{"compound": "Ba5PbNb2S10", "space_group": "Fmm2", "system": "double counting: fixed, bands: r2scan, kelvin: 600", "method": "r2SCAN+DMFT at 600 K with a fixed double counting, paramagnetic", "paramagnet's gap by DMFT [eV]": 0.0, "paramagnet's largest lasting local moment along one axis by DMFT [μB]": 0.32, "largest instantaneous local moment along one axis by DMFT [μB]": 1.67}
{"compound": "orthorhombic tin selenide", "space_group": "Pnma", "measured": "smallest direct gap = 1.07 eV (orthorhombic (GeS-type, Pnma), single crystal, 20 K, photoreflectance)", "method": "r2SCAN", "calculated least direct gap [eV]": 1.35}